{"compound": "PdCo7Ge4", "space_group": "#164", "method": "DFT (PBEsol)", "theoretical density [g/cm3]": 9.719, "mean nearest-neighbor separation [Å]": 2.356, "a [Å]": 3.970, "cell length c [Å]": 10.13, "average distance from the Co site to the atoms in its nearest-neighbour shell [Å]": 2.549}
{"compound": "WSe2", "space_group": "#187", "experiment": "WSe2 (monolayer, P63/mmc): hole mass 0.45 m_e (monolayer, temperature dependence of Shubnikov-de Haas oscillation amplitude)", "method": "MS-PBEl", "hole eff. mass (directional harmonic avg.) [m_0]": 0.991}